Crystal; Space group; System; Method; Remark; Result; observed
V₂In₂O₇ (3 1 1̄) surface; #12; -; r2SCAN; -; surface energy γ 0.93 J/m^2; -
Co₄MnTi₃; #166; -; r2SCAN; -; magnetic moment 0.86 Bohr magnetons per atom; -
Th₄LaN₅; #87; -; r2SCAN, for the best-conducting or the mean polarisation; -; lowest plasmon energy ħω_p (highest-conductivity or averaged polarization) 2.36 eV; -
BaBiO3; Pm-3m; -; r2SCAN, for the best-conducting or the mean polarisation; -; "threshold energy for interband transitions to give ε″ = 1 (most conductive or averaged polarisation) 2.73 eV; lowest plasmon energy ħω_p (highest-conductivity or averaged polarization) 1.80 eV"; -
zincblende BP; #216; temperature: 300; HSE06; -; "lattice thermal conductivity along the most conductive direction at 300 K from the Boltzmann transport equation with HSE06 554.73 W m⁻¹ K⁻¹; HSE06-BTE average κ_lat at 300 K with no isotope scattering 627.86 W m⁻¹ K⁻¹; relative contribution of four-phonon processes to the scattering of heat-carrying modes at 300 K, from the Boltzmann transport equation with HSE06 2.1 %; phonon mean free path at 50% cumulative lattice thermal conductivity at 300 K (BTE, HSE06) 700.6 nm; κph(300 K) along a from HSE06 Boltzmann transport calculations 554.73 W m⁻¹ K⁻¹; lattice contribution to the thermal conductivity along b at 300 K (Boltzmann transport, HSE06 hybrid functional) 554.73 W m⁻¹ K⁻¹"; thermal conductivity = 540 W/(m K)
Ag2TeS3; Cc; -; strained cells' stresses (r2SCAN+rVV10); -; longitudinal elastic modulus (AMSET input) 47 GPa; -
Ga₄Bi₂O₉; #55; -; HSE06; without LO-TO splitting; top zone-centre optical mode 877 cm-1; highest zone-centre phonon = 851 cm⁻¹ (powder, FTIR absorption peak)
Ba3W2O9; R-3c; -; strained cells' levels (r2SCAN, without spin-orbit coupling); -; CBM deformation potential E_def 1.3 eV; -
GaY₂P (1 1 1) surface; #63; -; r2SCAN; -; electron work function 3.56 eV; -
Hg2Cd2ZnTe5; I-4m2; -; r2SCAN; -; mean atomic volume 33.9 Å^3/atom; -
AlZnON; #156; -; HSE06, on the structure from r2SCAN+rVV10, of the electrons alone, at long wavelengths; -; "birefringence at the HSE06 level 0.040; n (HSE06) 1.976"; -
hexagonal FeInO3; P63/mmc; -; r2SCAN+U, quasi-harmonic to first order; -; axial thermal expansivity d(ln c)/dT at 300 K from r2SCAN+U 4.7 ppm/°C; -
In₂Pd₃Zr; #164; -; r2SCAN; -; formation energy per atom -0.68 eV per atom; -
wurtzite-derived ZnSiN₂; -; -; phonons at Γ and the response to a field (r2SCAN); -; "static dielectric constant used in AMSET 9.4; effective POP energy 89 meV"; -
CrAlMgO₄ spinel; #74; -; Boltzmann equation in the hybrid HSE06; -; "off-diagonal fraction κOD/κL at 300 K from phonon Boltzmann transport at the HSE06 level 1.07 %; average phonon linewidth-to-frequency ratio at 300 K from the Boltzmann transport equation with HSE06 0.57 %"; -
In₂Ba₃O₆; #139; -; r2SCAN's bands fitted to HSE06's (with spin-orbit coupling); -; SOC-included HSE06 gap of the input bands 2.10 eV; -
Nb2Te9; P-1; -; r2SCAN+rVV10; -; maximum directional lattice thermal conductivity at 300 K from the Boltzmann transport equation with r2SCAN 1.58 W m⁻¹ K⁻¹; -
GaSb3O6; Cmc21; -; r2SCANh, of the electrons alone, at long wavelengths; -; "Δn 0.248; real part of the refractive index 2.079"; -
ordered Mg₀.₅Zn₀.₅S; #115; -; HSE06; -; lattice thermal conductivity along the most conductive direction at 300 K from the Boltzmann transport equation with HSE06 18.72 W m⁻¹ K⁻¹; -
Sr₇SnB₆O₁₈; #148; temperature: 300; Boltzmann equation in PET-MAD, on a structure that the potential relaxed and DFT didn't; -; "orientationally averaged κph at T = 300 K from the BTE with MLIP force constants 1.23 W m⁻¹ K⁻¹; κph at 300 K along the most thermally conductive direction, from the BTE using a machine learning potential (MLP) 1.36 W m⁻¹ K⁻¹; smallest eigenvalue of κ_lat (ML potential, phonon BTE, T = 300 K) 1.16 W m⁻¹ K⁻¹; lattice thermal conductivity anisotropy ratio κ_max/κ_min at 300 K (BTE, machine-learned potential) 1.17; κL,avg (300 K, isotopically pure, BTE, MLIP) 1.23 W m⁻¹ K⁻¹; phonon ⟨Γ/ω⟩ at 300 K (MLIP, BTE) 4.08 %"; -
CdHgPCl; #51; -; r2SCAN+rVV10; -; "κph,a (300 K, r2SCAN BTE) 2.03 W m⁻¹ K⁻¹; κL along b at 300 K (r2SCAN, phonon BTE) 2.18 W m⁻¹ K⁻¹; lattice contribution to the c-axis thermal conductivity at 300 K from Boltzmann transport theory at the r2SCAN level 0.74 W m⁻¹ K⁻¹; thermal-conductivity-weighted median phonon mean free path at 300 K from r2SCAN BTE calculations 16.9 nm; isotope-pure κph at T = 300 K, averaged over directions (BTE, r2SCAN) 1.67 W m⁻¹ K⁻¹; four-phonon (4ph) share of scattering among the phonons responsible for heat transport at 300 K from the Peierls–Boltzmann equation in r2SCAN 20.4 %"; -
KZrSnF7; Pnma; -; PBE0; -; "ε_inf 2.29; lowest zone-center optical phonon frequency -28 cm-1; ω_max(Γ) with LO–TO splitting 595 cm-1"; -
C54-TiSi₂; -; -; r2SCAN; -; formation energy per atom -0.52 eV per atom; formation enthalpy = -42.9 kcal/mol (298 K)
Hf₃SiO₈; #215; -; r2SCAN; -; "κph,a (300 K, r2SCAN BTE) 6.52 W m⁻¹ K⁻¹; κL along b at 300 K (r2SCAN, phonon BTE) 6.52 W m⁻¹ K⁻¹; lattice contribution to the c-axis thermal conductivity at 300 K from Boltzmann transport theory at the r2SCAN level 6.52 W m⁻¹ K⁻¹; thermal-conductivity-weighted median phonon mean free path at 300 K from r2SCAN BTE calculations 19.9 nm; isotope-pure κph at T = 300 K, averaged over directions (BTE, r2SCAN) 6.54 W m⁻¹ K⁻¹; four-phonon (4ph) share of scattering among the phonons responsible for heat transport at 300 K from the Peierls–Boltzmann equation in r2SCAN 8.8 %"; -